Simulation summary

[hybrid DFT (HSE06)] PdCr2 (P4/nmm), at 2 GPa: computed band gap = 0.00 eV
[DFT (r2SCAN)] indium sulfide (R-3): computed band gap = 1.00 eV [expt.: In2S3 (I41/amd): band gap 2.1 eV]
[TM] YLaAl2Si2 (P-3m1): computed band gap = 0.00 eV
[r2SCAN+rVV10+SOC] tungsten trioxide (Pbcn), at 12 GPa: computed band gap = 2.02 eV [expt.: WO3 (P21/c) at ambient pressure: band gap 2.6 eV]
[DFT (PBEsol)] CuLaGe3 (I4mm): computed band gap = 0.00 eV
[HSE12s] LaPtGe3 (I4mm), -1.5% uniaxial strain along [001]: computed band gap = 0.00 eV
[hybrid DFT (HSE06)] Hg5Be3S6Se2 (P3m1): computed band gap = 0.33 eV
[GW (G0W0 from HSE06)] GaNaS2 (P-3m1), keeping the NaInS2 lattice: computed band gap = 2.88 eV
[PBEsol0] HgB2C8N8 (P-3m1), (0001)-plane biaxial strain: +3%, cell clamped out of plane: computed band gap = 7.27 eV
[DD-r2SCANH] GeZr2O6 (Cm): computed band gap = 5.29 eV
[optB88-vdW] MnTl2Cl5Br (I4mm), keeping the Cs2MnCl5Br lattice: computed band gap = 1.14 eV
[evGW0@PBEsol] PbPdF6 (R-3m): computed band gap = 4.43 eV
[HSEsol+SOC] NiWTi2 (Fm-3m), under uniaxial strain of +0.5% in the [001] direction: computed band gap = 0.00 eV
[TASK] Ga3InN4 (R3m): computed band gap = 1.45 eV [expt.: In0.25Ga0.75N (alloy, wurtzite, P63mc): band gap 2.71 eV (film, spectroscopic ellipsometry)]
[optPBE-vdW] Al2InB2N5 (Imm2): computed band gap = 2.16 eV
[DFT (r2SCAN)] InWO4 (Cmmm), (001) biaxial strain, ε = +3%: computed band gap = 0.00 eV